DFT results

Compound & Space group & Functional & Mean atomic volume [Å³/atom] & expt. \\
\hline
FeTi3Sn2(PO4)6 & P1 & r2SCAN+U & 13 & - \\
MgBi₂ & C2/m, monoclinic & r2SCAN+rVV10 & 29 & - \\
Ba2(H2PO3)2(C2O4) & C2/c & r2SCAN+rVV10 & 12 & volume = 12.33 Å³/atom (120 K, diffraction) \\
La₃PdN & Pnma, orthorhombic & r²SCAN & 25 & - \\
BaUNpS₆ & P3̄1c, trigonal & r2SCAN+rVV10 & 29 & - \\
CsNpPuCl₆ & C2/c, monoclinic & r2SCAN+rVV10 & 37 & - \\
Rb2KIrF6 & C2/m & r²SCAN & 18 & - \\
Ba₅SrPd₄ & C2/m, monoclinic & r²SCAN & 40 & - \\
NiIrAsO₆ & P3̄1c, trigonal & r2SCAN+U & 10 & - \\
NaCdAuTe₂ & Pccm, orthorhombic & r2SCAN+rVV10 & 30 & - \\
FrEuCl₃ & P4/mbm, tetragonal & r2SCAN+rVV10 & 35 & - \\
Rb₂KHg₂F₇ & I4/mmm, tetragonal & r²SCAN & 19 & - \\